Calculated properties

Heusler GaNi2Sc; r2SCAN meta-GGA; volume: 13.4 Å³ per atom [experiment: volume 13.67 Å³/atom (diffraction)]
O2SnZn (space group C2/m); r2SCAN meta-GGA; volume: 15.3 Å³ per atom
Sb3Se6Y (space group P21/m), non-spin-polarized; r2SCAN+rVV10; density: 5.40 g/cm³; cohesive energy: 3.63 eV/atom
B2La3N4 (space group Immm); r2SCAN meta-GGA; share of the positive part of the expansion at 300 K that modes with a negative Grüneisen parameter cancel, by r2SCAN: 0.00 %; mean linear thermal expansion at 300 K in the full quasi-harmonic approximation by r2SCAN: 8.2 10⁻⁶/K
BeSiAsP (space group I212121); r2SCAN meta-GGA; volume: 17.8 Å³ per atom
ScMoSi (space group P-62m); r2SCAN meta-GGA; volume: 16.8 Å³ per atom
Y2Ga3 (space group Cmcm); r2SCAN meta-GGA; energy of formation: -0.77 eV per atom
pyrochlore Bi2O7Sn2 (space group Fd-3m); HSE06 hybrid DFT; theoretical least direct gap: 4.21 eV; theoretical band gap with spin-orbit coupling: 3.36 eV [experiment: Bi2O7Sn2 (phase not stated): optical gap 2.79 eV (powder, direct-transition Tauc plot, UV-vis diffuse reflectance)]
LiCu2Ge (space group Fm-3m), wavelength: 633, thickness: 10; PBEsol, for the best-conducting or the mean polarisation; energy of the lowest plasmon for the best-conducting or the mean polarisation: 1.98 eV
scheelite-type CrO4Tb; r2SCAN+U (remark: 4f levels left out); theoretical band gap: 0.47 eV
ZnSc2O4 (space group Fd-3m); r2SCAN meta-GGA (remark: without LO-TO splitting); top optical phonon: 633 cm⁻¹
AgInMg2Se4(010) slab (space group Pmn21); r2SCAN+rVV10; surface energy: 0.52 J/m²